Calculated properties

With hybrid DFT (HSE06), we obtain for the (001) orthorhombic MnFeB3 surface in Cmcm (8.8 Å film) a calculated E_g of 0.00 eV.
With DFT-PBEsol, we obtain for neutral V_Sn (10-fold site) in rhombohedral PdNi2Sn4 in R-3m (28-atom cell) a N(E) within ~0.4 eV of E_F of 0.410 states/eV per atom.
Calculations on tetragonal HoTiGe in P4/nmm with DFT-PBEsol yield a N(E) within ~0.2 eV of E_F of 2.125 states/eV per atom, a spin polarisation near the Fermi level of -49.87 % and a largest atomic spin magnetic moment of 3.684 Bohr magnetons. In the lab, it shows an ordered moment of 10 μB (for Ho, at 2 K, by neutron diffraction, on a powder).
With DFT (r2SCAN), we obtain for stishovite (SiO2) in P4_2/mnm a hole eff. mass (directional harmonic avg.) of 1.242 mₑ.